Computed values

Mg₅HgSTe₅ (Pmm2, #25); r2SCAN meta-GGA; hole eff. mass (directional harmonic avg.) 0.530 m₀
Ni₁₀HgAu (C2/m, #12); HSE06 hybrid DFT (remark: doubtful: the cells may be in different spin or electronic states, so their differences needn't come from the stated change); average DOS within approximately ±0.4 eV of the Fermi level 0.306 states/eV per atom; degree of spin polarisation around E_F -26.32 %; largest atomic spin magnetic moment 1.051 μ_B
Ta₆TiRu (I4/mmm, #139); PET-MAD-S 1.6 (machine-learned potential); volume per atom 17.2 Å^3/atom
ZrSnS₂Te₂ (P3̄m1, #164); r2SCAN meta-GGA (remark: doubtful: it includes the strain energy of another functional's geometry); E_f -0.76 eV/atom
ZrPtAl (P6̄2m, #189); r2SCAN meta-GGA (remark: doubtful: it relaxed to a cell whose proportions differ from the given one's by over 8%); average DOS within approximately ±0.2 eV of the Fermi level 0.606 states/eV per atom
WNiCoCu (F4̄3m, #216); HSE06 hybrid DFT; calculated band-gap energy 0.00 eV
Hg₃ZnSe₄ (Amm2, #38), +0.5% biaxial strain in the (100) plane; SOGGA; calculated band-gap energy 0.00 eV
Sn₅S₇ (P3̄m1, #164), +1.6% biaxial strain in the (0001) plane; DFT-LDA (remark: doubtful); elastic strain energy 2.817 meV per atom
FeCoPt (P6₃/mmc, #194), at 4.5 GPa; DFT (PBEsol); calculated band-gap energy 0.00 eV
TiNi₅ (Cmmm, #65), +1.5% biaxial strain in the (001) plane; r2SCAN+rVV10; average DOS within approximately ±0.2 eV of the Fermi level 1.042 states/eV per atom; elastic strain energy 3.705 meV per atom; avg. in-plane stress (+ = tension) 3.534 GPa
Cr₅Ge₃C (P6₃/mcm, #193); DFT (PBEsol); magnetization M 0.36 μB/atom
chalcopyrite AgAlTe₂; r2SCAN meta-GGA; E_f -0.44 eV/atom
CH₄N₂S (P2₁/c, #14), at 4 GPa; vdW-DF-C09; calculated minimum direct band gap 4.063 eV
YNiIn (C2/m, #12); DFT (PBEsol); elastic-constant Debye temperature T_D 278.0 K
NbW₂Al₅ (P4/mmm, #123); optB88-vdW; average DOS within approximately ±0.2 eV of the Fermi level 0.742 states/eV per atom
RaSnF₆ (R3̄, #148); r2SCAN meta-GGA; E_f -3.35 eV/atom
C₂₂H₂₅Br₂NO₂S₂Ge (P1̄, #2); r2SCAN+D3(BJ); hole eff. mass (directional harmonic avg.) 3.523 m₀
IrNi₅ (Cmmm, #65), on the lattice of CoNi5; DFT (PBEsol); nearest-neighbor distance averaged over all atoms 2.425 Å; mean bond length between the Ir site and its 12 nearest neighbours 2.460 Å
PbCrF₆ (R3̄m, #166); optB88-vdW+U; magnetization M 0.25 μB/atom
CSe₂ (P4₂/mnm, #136); DD-r2SCANH; calculated band-gap energy 4.48 eV
TaMo₃S₈ (Imm2, #44); r2SCAN-L (remark: doubtful: it includes the strain energy of another functional's geometry); E_f -1.03 eV/atom
cubic NaTaO₃; HSE06 hybrid DFT; volume per atom 12.2 Å^3/atom [experimental value: volume 12.15 Å³/atom (diffraction)]
Co₅Pt₄Ni (Pmmm, #47); MACE-MPA-0 (machine-learned potential); E_f -0.07 eV/atom
Hf3Zr3PtNi (R3); DFT (PBEsol); average DOS within approximately ±0.2 eV of the Fermi level 1.169 states/eV per atom; Hill-averaged shear modulus G_H 23.02 GPa; E_VRH 65.36 GPa; elastic modulus C11 165.8 GPa; elastic modulus C12 111.4 GPa; elastic modulus C13 128.6 GPa